DFT results

Al2PAs (R3m, No. 160); DFT-PBEsol; volume per atom: 21.6 Å3/atom
ZnCdSeTe (P-4m2, No. 115), 2/2 superlattice; DFT-PBEsol; average electron effective mass: 0.06 m₀
Hf2MoWN4 (P-6m2), 1 + 1 superlattice; PET-MAD-S 1.6 (machine-learned potential); C44: 161.2 GPa; ν_VRH: 0.240; polycrystalline P-wave velocity: 5.922 km/s; S-wave velocity of the polycrystalline material: 3.463 km/s; Debye temperature from elastic constants: 520.3 K
Ga2TeSe, sheet, untwisted bilayer, Se facing a hollow of the other layer; PBE+D3 (remark: doubtful); IP: 4.66 eV
molybdenum ditelluride (MoTe2), sheet, 2L, parallel orientation, Te eclipsing Te; optB86b-vdW; EA: 3.96 eV
CrMoN2 (P-3m1, No. 164); DFT (r2SCAN) (remark: doubtful); calculated band gap Eg: 0.00 eV
ZrS2, sheet; hybrid DFT (HSE06); calculated band gap Eg: 1.91 eV
Mg3S2Se (R3, No. 146); DFT-PBEsol; volume per atom: 23.7 Å3/atom
BiSbSTe2, sheet, two layers, parallel, Te over Sb; PBE+D3 (remark: doubtful); IP: 4.96 eV
Rb2NaAuO (P4/mmm, No. 123); revPBE (remark: doubtful); hole conductivity effective mass (directional harmonic mean): 1.418 m₀
HgZnTeSe (R3m); DFT-PBEsol; volume per atom: 28.3 Å3/atom
cubic barium tin oxide (Pm-3m, No. 221); HSE03; calculated band gap Eg: 2.37 eV [measured: band gap 3.15 eV (powder, diffuse reflectance)]
Nb2TiVSi4 (Pmm2); MACE-MPA-0 (machine-learned potential) (remark: doubtful: it relaxed to a cell whose proportions differ from the given one's by over 8%); E_f: -0.36 eV/atom
InGaPAs (Pmm2, No. 25), 3/3 superlattice; DFT (r2SCAN); D_calc: 4.986 g/cm3; average nearest-neighbor distance ⟨dNN⟩: 2.481 angstrom; unit-cell parameter a: 4.075 angstrom; b: 4.083 angstrom; c-axis length: 17.44 angstrom; average distance from In to its 4 nearest neighbors: 2.572 angstrom
MnP-type palladium monogermanide (Pnma, No. 62); vdW-DF-cx; E_f: -0.49 eV/atom
ScInO3 (P-3m1, No. 164), 2/2 superlattice; DFT-PBEsol (remark: doubtful); hole conductivity effective mass (directional harmonic mean): 1.898 m₀
KLaHf2O6 (P4/mmm, No. 123); MACE-MPA-0+D3(BJ) (machine-learned potential); bulk modulus B0: 178 GPa
PbSi2Ge3 (Imm2); PET-MAD-S 1.6 (machine-learned potential); Debye temperature from elastic constants: 291.7 K
gallium(II) selenide (GaSe), sheet; DFT (LDA) (remark: doubtful: it includes the strain energy of another functional's geometry); E_f: -0.51 eV/atom
BaSrPt2As2 (P-3m1); PET-OMat-S (machine-learned potential); E_f: -0.98 eV/atom
K2Cu2MnCdS4 (P-4m2), 2 + 2 superlattice; MACE-MPA-0 (machine-learned potential); E_f: -0.69 eV/atom
Ga2NP (P3m1); PET-MAD-S 1.6 (machine-learned potential); E_f: -0.31 eV/atom
TaNb3BiAsP2 (Pm, No. 6), 2/2 superlattice; PET-OMAD-S (machine-learned potential); G_Hill: 75.13 GPa; VRH-averaged elastic modulus E: 195.1 GPa; ν_VRH: 0.298; polycrystalline P-wave velocity: 5.254 km/s; S-wave velocity of the polycrystalline material: 2.817 km/s; Debye temperature from elastic constants: 359.7 K
In2AlGaN2As2 (Pmm2, No. 25), 1/1 superlattice; DFT-PBE; average distance from Al to its 2 nearest neighbors: 1.969 angstrom